C₁₀H₆F₆N₂O₂ [P1̄, no. 2], under an applied pressure of 6 GPa / LDA / hole conductivity effective mass (directional harmonic mean) 2.279 mₑ
body-centered cubic Ag₃PO₄, -0.8% [001] uniaxial strain / PBEsol / V/N 13 Å³ per atom [measured: unstrained Ag3PO4 (P-43n): volume 13.68 Å³/atom (diffraction)]
LiCa₂RuO₆ [I4/m, no. 87], -0.8% [110] uniaxial strain / r2SCAN / magnetization M 0.1 μB/atom
CrIr₄Rh₂Pd [P4̄m2, no. 115] / vdW-DF / calculated electronic band gap 0.0 eV
NbW2AgAl5 [C2] / MACE-MPA-0 (machine-learned potential) (remark: without LO-TO splitting) / highest phonon wavenumber at q = 0 (without LO–TO splitting) 347 cm⁻¹
HfTeSe4 [C2/m] / evGW0@r2SCAN / calculated minimum direct band gap 1.078 eV
Hf₄Si₂CP [P3̄m1, no. 164] / revTPSS / E_form -0.9 eV/atom
In₄HgTe₃ [Pmmm, no. 47] / r2SCAN / ρ_calc 7.156 g/cc / average nearest-neighbor distance ⟨dNN⟩ 3.068 angstrom
PbCd2HgSe4 [Aem2] / PET-OMat-S (machine-learned potential) / transverse elastic wave velocity in the polycrystal 1.056 km/s / Debye temperature from elastic wave velocities 111.6 K
Sr₂Se₃ [P1̄, no. 2] / HSE06 / incompressibility 41 GPa
Sn₂Cd₃Se₃Te₂ [R3̄m, no. 166], at the lattice parameters of Sn₂Ge₃Se₃Te₂ / HSE06 / density of states N(E) averaged over approximately EF ± 0.2 eV 0.054 states/eV per atom
In₃Al₂P₃As₂ [R3m, no. 160], (0001) in-plane biaxial strain of -2.4% / PBEsol / calculated minimum direct band gap 0.557 eV
Al2Ga2P3As [P3m1] / GFN1-xTB (tight binding) / V/N 22 Å³ per atom
Zn2Fe3Ge [R-3m] / WC / density of states N(E) averaged over approximately EF ± 0.2 eV 0.778 states/eV per atom / degree of spin polarisation around EF -56.14 % / maximum local spin moment 1.967 Bohr magnetons
SrCa₂Cu₉ [R3̄m, no. 166] / PBEsol (remark: doubtful: the average over energy may be far from the value at the Fermi level itself, and can even change the other way) / density of states N(E) averaged over approximately EF ± 0.4 eV 0.451 states/eV per atom
Ba₂IrAu [R3m, no. 160], (0001) in-plane biaxial strain of +2.4% / SevenNet-l3i5 (machine-learned potential) / E_strain 14.57 meV atom⁻¹ / average in-plane stress (tensile positive) 2.325 GPa